First-principles data

* CuO12V5 (C2, no. 5): HSE06 hybrid DFT (remark: the magnetic order is undecided) site magnetic moment (max.) 1.51 Bohr magnetons, saturation magnetization 0.00 T, magnetic energy difference ΔE = E_other − EFM (lowest-energy other order) -1 meV per magnetic atom
* MnO6Ti2Zn (R3, no. 146): spin-polarised G0W0 from HSE06 (with r2SCAN+U's spin-orbit coupling added) conduction-band-edge exchange splitting ΔEex (G₀W₀/HSE06 + SOC) 0.00 eV, QP band gap Eg (G0W0/HSE06, with SOC) 4.11 eV, energy of the lowest unoccupied d state above the CBM (G0W0 on HSE06, with SOC) 0.00 eV
* As2O6Pb (P-31m, no. 162): HSE06 hybrid DFT theoretical Eg (direct) 4.24 eV
* CoC2PO4NH6 (P-1): r2SCAN+rVV10 shear modulus 18 GPa, tensile modulus 45 GPa
* SSb2Se2 (Pnma, no. 62): HSE06 hybrid DFT theoretical Eg (direct) 1.71 eV; vs experiment: SSb2Se2 (alloy, Pnma): band gap = 1.25 eV (nanostructure, optical absorption)
* Ge2Mn2Y (I4/mmm, no. 139): r2SCAN meta-GGA site magnetic moment (max.) 3.54 Bohr magnetons, saturation magnetization 0.00 T, magnitude of the spin polarisation of the Fermi-level density of states 0.00 %, magnetic energy difference ΔE = E_other − EFM (lowest-energy other order) -52 meV per magnetic atom; vs experiment: ordered moment = 2.95 μB (for Mn)
* AsCaRb (P4/nmm, no. 129): diffusion Monte Carlo on cohesion (with LDA's fixed nodes) atomisation energy per atom calculated with diffusion QMC 2.85 eV per atom
* BaCuN (C2/c): r2SCAN meta-GGA shear modulus 23 GPa, tensile modulus 60 GPa
* C18H14O2N4 (C2/c, no. 15): G0W0 from r2SCAN, before the exciton theoretical G0W0 band gap without excitonic effects 5.17 eV
* Ba4Ir2O9 (P63/mmc, no. 194): r2SCAN meta-GGA ρ 7.20 g/cc, energy relative to competing phases 23 meV per atom, cohesive energy (E_coh) 5.28 eV per atom, DOS at EF 0.41 per eV per atom
* MoO6Sr2Zn (P21/c, no. 14): r2SCAN meta-GGA ΔHf -2.60 eV per atom
* Ba2OTe (P4/nmm): diffusion Monte Carlo on cohesion (with LDA's fixed nodes) atomisation energy per atom calculated with diffusion QMC 4.79 eV per atom